Relaxed structures from a DFT study of Re on Ge's site in GeSe (Pnma)

They can include metastable forms and reference structures, such as a clean host or a free molecule. Learned potentials proposed many of the starting structures, and made any amorphous part.

A periodic cell (Ge23ReSe24, charge -3), relaxed in HSE06:
48
Lattice="0 -3.7969 -9.0978 0 -11.3908 0 -10.9665 0 -4.5489" pbc="T T T"
Ge -10.158 -10.296 -13.02
Ge -9.742 -6.638 -12.899
Re -10.437 -14.399 -12.618
Se -9.586 -12.325 -11.396
Se -9.204 -8.497 -11.222
Se -9.302 -4.835 -11.217
Ge -7.037 -12.333 -11.131
Ge -6.78 -4.724 -10.955
Ge -6.725 -8.503 -10.806
Ge -0.455 -12.588 -9.284
Se -7.09 -10.52 -9.274
Se -7.057 -2.79 -9.335
Se -6.969 -6.576 -9.122
Se -3.159 -12.389 -9.031
Se -3.689 -8.556 -9.031
Se -3.329 -4.673 -9.026
Ge -9.495 -6.6 -8.899
Ge -9.569 -10.466 -8.792
Ge -9.511 -2.859 -8.816
Ge -3.924 -10.594 -7.456
Ge -3.893 -6.59 -7.378
Ge -3.841 -2.798 -7.407
Se -9.331 -12.401 -7.121
Se -9.399 -8.552 -7.127
Se -9.341 -4.714 -7.082
Se -1.55 -10.414 -6.617
Se -1.539 -6.651 -6.597
Se -1.456 -2.94 -6.508
Ge -6.985 -4.797 -6.271
Ge -7.069 -12.175 -6.12
Ge -7.177 -8.717 -6.098
Ge -1.292 -12.332 -4.87
Ge -1.406 -8.518 -4.907
Se -7.615 -6.666 -4.667
Se -3.83 -12.356 -4.59
Se -3.912 -8.597 -4.567
Ge -1.406 -4.849 -4.627
Se -3.933 -4.732 -4.631
Se -7.333 -2.839 -4.608
Se -8.071 -10.519 -4.467
Ge -4.224 -6.657 -2.923
Ge -4.104 -2.862 -2.882
Ge -4.026 -10.489 -2.805
Se -1.563 -10.357 -2.415
Se -1.811 -6.652 -2.382
Se -1.648 -2.814 -2.395
Ge -1.333 -4.76 -0.83
Ge -0.918 -0.324 -0.473

A periodic cell (Ge23ReSe24, charge +1, net moment 2 μB), relaxed in DD-RSH-CAM:
48
Lattice="0 -3.7969 -9.0978 0 -11.3908 0 -10.9665 0 -4.5489" pbc="T T T"
Ge -9.727 -10.42 -13.057
Ge -9.748 -6.635 -13.054
Re -10.441 -14.225 -12.792
Se -9.531 -12.351 -11.411
Se -9.307 -8.523 -11.41
Se -9.504 -4.713 -11.403
Ge -6.992 -12.361 -10.978
Ge -6.965 -4.616 -10.997
Ge -6.796 -8.493 -10.922
Ge -1.192 -8.553 -9.531
Se -7.135 -10.45 -9.275
Se -7.071 -6.541 -9.27
Se -7.142 -2.808 -9.224
Se -3.518 -12.424 -9.03
Se -3.687 -8.573 -9.043
Se -3.478 -4.739 -9.044
Ge -9.592 -10.402 -8.719
Ge -9.539 -6.585 -8.715
Ge -9.594 -2.877 -8.671
Ge -4.066 -10.504 -7.389
Ge -4.062 -6.656 -7.396
Ge -4.032 -2.9 -7.421
Se -9.362 -12.346 -7.056
Se -9.351 -8.491 -7.037
Se -9.262 -4.741 -6.965
Se -1.621 -10.411 -6.724
Se -1.628 -6.668 -6.717
Se -1.526 -2.869 -6.712
Ge -6.856 -4.703 -6.23
Ge -7.048 -12.169 -6.144
Ge -7.032 -8.637 -6.127
Ge -1.219 -12.261 -5.042
Ge -1.348 -8.542 -4.997
Ge -1.177 -4.842 -4.996
Se -3.718 -12.436 -4.551
Se -8.014 -10.423 -4.553
Se -7.277 -6.626 -4.572
Se -7.309 -2.789 -4.578
Se -3.835 -8.559 -4.499
Se -3.641 -4.777 -4.355
Ge -4.115 -10.528 -2.881
Ge -4.045 -6.721 -2.713
Ge -3.968 -2.843 -2.719
Se -1.602 -10.46 -2.399
Se -1.524 -6.732 -2.077
Se -1.453 -2.788 -2.094
Ge -1.106 -8.788 -0.599
Ge -1.066 -0.737 -0.602

A periodic cell (Ge23ReSe24, charge -1), relaxed in DD-RSH-CAM with forces of up to 0.10 eV/Å left:
48
Lattice="0 -3.7969 -9.0978 0 -11.3908 0 -10.9665 0 -4.5489" pbc="T T T"
Ge -9.797 -10.459 -13.043
Ge -9.819 -6.608 -13.036
Re -10.511 -14.241 -12.735
Se -9.568 -12.345 -11.372
Se -9.332 -8.536 -11.426
Se -9.524 -4.746 -11.365
Ge -7.013 -12.363 -11.089
Ge -6.969 -4.654 -11.123
Ge -6.82 -8.509 -10.974
Se -7.116 -10.471 -9.336
Se -7.071 -6.551 -9.343
Se -7.088 -2.836 -9.346
Se -3.414 -12.417 -8.957
Se -3.632 -8.551 -9.023
Se -3.372 -4.698 -9
Ge -9.572 -10.426 -8.768
Ge -9.536 -6.599 -8.791
Ge -9.527 -2.879 -8.784
Ge -3.999 -10.487 -7.363
Ge -3.983 -6.622 -7.383
Ge -3.92 -2.893 -7.328
Se -9.314 -12.379 -7.129
Se -9.326 -8.503 -7.095
Se -9.255 -4.742 -7.054
Se -1.595 -10.398 -6.653
Se -1.598 -6.645 -6.624
Se -1.47 -2.88 -6.57
Ge -6.876 -4.726 -6.247
Ge -7.056 -12.146 -6.126
Ge -7.064 -8.696 -6.119
Ge -1.269 -12.275 -4.943
Ge -1.369 -8.528 -4.92
Ge -1.27 -4.83 -4.807
Se -7.348 -6.643 -4.597
Se -7.375 -2.811 -4.613
Se -3.775 -12.404 -4.529
Se -8.109 -10.44 -4.532
Se -3.869 -8.542 -4.497
Se -3.768 -4.752 -4.408
Ge -4.142 -10.496 -2.836
Ge -4.042 -6.688 -2.716
Ge -3.962 -2.839 -2.703
Se -1.639 -10.422 -2.397
Se -1.471 -2.774 -2.182
Se -1.558 -6.724 -2.148
Ge -1.173 -4.748 -0.598
Ge -1.004 -8.962 -0.456
Ge -0.941 -0.554 -0.515

A periodic cell (Ge23ReSe24, charge -2, net moment 1 μB), relaxed in DD-RSH-CAM:
48
Lattice="0 -3.7969 -9.0978 0 -11.3908 0 -10.9665 0 -4.5489" pbc="T T T"
Ge -9.865 -10.433 -13.023
Ge -9.861 -6.61 -12.98
Re -10.444 -14.315 -12.634
Se -9.555 -12.334 -11.358
Se -9.326 -8.56 -11.383
Se -9.431 -4.827 -11.259
Ge -6.995 -12.373 -11.077
Ge -6.89 -4.723 -11.052
Ge -6.802 -8.537 -10.935
Se -7.111 -10.492 -9.307
Se -7.045 -6.614 -9.257
Se -7.079 -2.848 -9.332
Se -3.285 -12.384 -9.01
Se -3.654 -8.537 -9.028
Se -3.347 -4.669 -9.004
Ge -9.587 -10.454 -8.764
Ge -9.538 -6.613 -8.83
Ge -9.536 -2.878 -8.796
Ge -3.978 -10.536 -7.42
Ge -3.931 -6.597 -7.374
Ge -3.882 -2.812 -7.371
Se -9.319 -12.397 -7.114
Se -9.346 -8.533 -7.081
Se -9.308 -4.755 -7.073
Se -1.595 -10.391 -6.628
Se -1.576 -6.628 -6.572
Se -1.468 -2.889 -6.524
Ge -6.923 -4.744 -6.266
Ge -7.053 -12.176 -6.109
Ge -7.093 -8.733 -6.093
Ge -1.295 -12.282 -4.914
Ge -1.411 -8.521 -4.891
Se -7.405 -6.655 -4.617
Ge -1.383 -4.822 -4.644
Se -3.909 -4.705 -4.557
Se -7.403 -2.841 -4.613
Se -3.813 -12.353 -4.53
Se -8.071 -10.497 -4.463
Se -3.922 -8.565 -4.518
Ge -4.077 -10.466 -2.779
Ge -4.173 -6.636 -2.844
Ge -4.052 -2.846 -2.788
Se -1.575 -10.368 -2.382
Se -1.724 -6.632 -2.352
Se -1.582 -2.79 -2.296
Ge -1.253 -4.755 -0.75
Ge -0.932 -0.405 -0.453
Ge -0.718 -8.883 -0.371

A periodic cell (Ge23ReSe24, net moment 1 μB), relaxed in DD-RSH-CAM with forces of up to 0.14 eV/Å left:
48
Lattice="0 -3.7969 -9.0978 0 -11.3908 0 -10.9665 0 -4.5489" pbc="T T T"
Ge -9.736 -10.422 -13.07
Ge -9.746 -6.612 -13.051
Re -10.523 -14.211 -12.76
Se -9.574 -12.33 -11.404
Se -9.304 -8.524 -11.424
Se -9.5 -4.723 -11.393
Ge -6.959 -4.619 -11.075
Ge -7.03 -12.361 -11.04
Ge -6.796 -8.499 -10.946
Ge -1.179 -8.571 -9.574
Se -7.134 -10.461 -9.306
Se -7.059 -6.534 -9.322
Se -7.136 -2.813 -9.291
Se -3.455 -12.448 -9.006
Se -3.673 -8.574 -9.039
Se -3.453 -4.721 -9.035
Ge -9.519 -6.578 -8.764
Ge -9.579 -10.392 -8.724
Ge -9.571 -2.876 -8.714
Ge -4.052 -10.516 -7.397
Ge -4.029 -6.645 -7.395
Ge -4.008 -2.897 -7.387
Se -9.343 -12.356 -7.079
Se -9.312 -8.476 -7.069
Se -9.244 -4.741 -7.005
Se -1.624 -10.417 -6.707
Se -1.609 -6.668 -6.69
Se -1.532 -2.914 -6.65
Ge -6.85 -4.721 -6.235
Ge -7.051 -12.135 -6.131
Ge -7.028 -8.672 -6.129
Ge -1.254 -12.28 -5.017
Ge -1.354 -8.548 -4.982
Ge -1.195 -4.86 -4.918
Se -7.289 -6.641 -4.58
Se -7.31 -2.79 -4.596
Se -3.753 -12.443 -4.543
Se -8.066 -10.417 -4.537
Se -3.842 -8.544 -4.496
Se -3.669 -4.781 -4.35
Ge -4.12 -10.519 -2.877
Ge -4.002 -6.718 -2.684
Ge -3.951 -2.848 -2.696
Se -1.608 -10.463 -2.438
Se -1.494 -6.76 -2.077
Se -1.437 -2.775 -2.106
Ge -1.039 -0.676 -0.604
Ge -1.033 -8.927 -0.535

A periodic cell (Ge23ReSe24, charge +3, net moment 2 μB), relaxed in DD-RSH-CAM:
48
Lattice="0 -3.7969 -9.0978 0 -11.3908 0 -10.9665 0 -4.5489" pbc="T T T"
Se -9.336 -12.442 -11.889
Se -9.37 -4.521 -11.871
Se -9.292 -8.491 -11.552
Ge -6.99 -12.351 -10.823
Ge -6.863 -8.502 -10.816
Ge -6.952 -4.591 -10.727
Ge -1.346 -12.433 -9.576
Ge -1.316 -8.621 -9.534
Ge -1.432 -4.771 -9.522
Se -7.366 -10.429 -9.187
Se -3.832 -12.413 -9.062
Se -7.251 -6.579 -9.128
Se -7.603 -2.747 -9.102
Se -3.809 -8.614 -9.034
Se -3.919 -4.815 -9.049
Ge -9.705 -6.584 -8.501
Ge -9.765 -10.432 -8.412
Ge -10.141 -2.947 -8.353
Ge -4.161 -10.523 -7.385
Ge -4.139 -6.723 -7.352
Ge -4.256 -2.907 -7.398
Se -1.695 -10.489 -6.794
Se -1.641 -6.657 -6.778
Se -9.288 -4.758 -6.807
Se -1.797 -2.852 -6.796
Se -9.25 -8.652 -6.637
Se -9.281 -12.127 -6.528
Ge -6.719 -12.353 -6.343
Ge -6.638 -8.381 -6.33
Ge -6.72 -4.628 -6.342
Ge -1.29 -4.715 -5.189
Ge -1.36 -12.359 -5.127
Ge -1.298 -8.589 -5.106
Se -6.874 -10.386 -4.68
Re -9.26 -10.378 -4.602
Se -7.02 -6.528 -4.649
Se -7.069 -2.795 -4.626
Se -3.779 -12.402 -4.462
Se -3.742 -8.619 -4.458
Se -3.671 -4.822 -4.453
Ge -9.543 -6.528 -4.228
Ge -9.589 -2.858 -4.19
Ge -4.123 -10.511 -2.763
Ge -4.074 -6.733 -2.775
Ge -4.124 -2.937 -2.819
Se -1.669 -10.517 -2.169
Se -1.599 -6.714 -2.141
Se -1.659 -2.904 -2.105

A periodic cell (Ge23ReSe24, charge -3), relaxed in DD-RSH-CAM:
48
Lattice="0 -3.7969 -9.0978 0 -11.3908 0 -10.9665 0 -4.5489" pbc="T T T"
Se -9.42 -12.531 -11.836
Se -9.454 -4.54 -11.798
Se -9.528 -8.521 -11.53
Ge -6.989 -12.355 -11.02
Ge -7.042 -8.446 -11.016
Ge -7.022 -4.642 -10.872
Se -7.263 -10.412 -9.382
Se -7.309 -6.581 -9.221
Se -7.378 -2.742 -9.18
Se -3.874 -8.578 -9.147
Se -3.801 -4.734 -9.073
Se -3.737 -12.415 -9.042
Ge -9.644 -10.439 -8.55
Ge -9.73 -6.691 -8.408
Ge -9.774 -2.685 -8.301
Ge -4.23 -10.531 -7.527
Ge -4.188 -6.606 -7.473
Ge -4.364 -2.892 -7.484
Se -9.061 -8.773 -6.759
Se -9.321 -4.721 -6.814
Se -8.946 -12.054 -6.721
Se -1.838 -10.474 -6.702
Se -1.798 -6.675 -6.668
Se -1.94 -2.898 -6.622
Ge -6.747 -4.685 -6.22
Ge -6.175 -12.29 -6.036
Ge -6.144 -8.507 -5.981
Ge -1.499 -12.391 -5.044
Ge -1.489 -8.569 -5.042
Ge -1.56 -4.742 -4.771
Re -9.475 -10.455 -4.647
Se -4.059 -4.832 -4.553
Se -7.134 -2.818 -4.553
Se -6.96 -10.413 -4.515
Se -7.127 -6.584 -4.534
Se -3.958 -12.357 -4.358
Se -3.966 -8.642 -4.371
Ge -9.686 -6.668 -4.166
Ge -9.728 -2.783 -4.147
Ge -4.25 -2.991 -2.769
Ge -4.217 -6.674 -2.738
Ge -4.111 -10.53 -2.514
Se -1.593 -10.49 -2.359
Se -1.761 -6.669 -2.384
Se -1.794 -2.923 -2.407
Ge -1.415 -4.775 -0.778
Ge -0.558 -9.061 -0.442
Ge -0.559 -0.452 -0.403

A periodic cell (Ge23ReSe24, charge -3), relaxed in DD-RSH-CAM:
48
Lattice="0 -3.7969 -9.0978 0 -11.3908 0 -10.9665 0 -4.5489" pbc="T T T"
Ge -10.173 -10.291 -13.016
Ge -9.75 -6.636 -12.898
Re -10.428 -14.397 -12.616
Se -9.585 -12.329 -11.397
Se -9.197 -8.499 -11.22
Se -9.297 -4.829 -11.214
Ge -7.025 -12.334 -11.131
Ge -6.766 -4.726 -10.954
Ge -6.707 -8.501 -10.8
Se -7.082 -10.521 -9.267
Se -7.048 -2.791 -9.33
Se -6.961 -6.577 -9.112
Se -3.163 -12.386 -9.038
Se -3.692 -8.555 -9.034
Se -3.33 -4.674 -9.03
Ge -9.499 -6.595 -8.906
Ge -9.573 -10.468 -8.798
Ge -9.513 -2.858 -8.817
Ge -3.934 -10.594 -7.456
Ge -3.904 -6.591 -7.376
Ge -3.847 -2.799 -7.405
Se -9.329 -12.4 -7.117
Se -9.399 -8.553 -7.124
Se -9.341 -4.714 -7.077
Se -1.55 -10.415 -6.619
Se -1.541 -6.65 -6.599
Se -1.454 -2.941 -6.511
Ge -6.975 -4.798 -6.273
Ge -7.059 -12.173 -6.118
Ge -7.168 -8.713 -6.093
Ge -1.288 -12.335 -4.866
Ge -1.402 -8.517 -4.903
Se -7.615 -6.662 -4.66
Se -3.839 -12.356 -4.597
Se -3.919 -8.596 -4.577
Ge -1.402 -4.848 -4.624
Se -3.937 -4.734 -4.634
Se -7.331 -2.84 -4.605
Se -8.064 -10.519 -4.456
Ge -4.241 -6.662 -2.925
Ge -4.119 -2.863 -2.883
Ge -4.041 -10.488 -2.806
Se -1.565 -10.357 -2.42
Se -1.816 -6.652 -2.381
Se -1.649 -2.809 -2.403
Ge -1.323 -4.756 -0.827
Ge -0.912 -0.34 -0.484
Ge -0.466 -8.791 -0.199
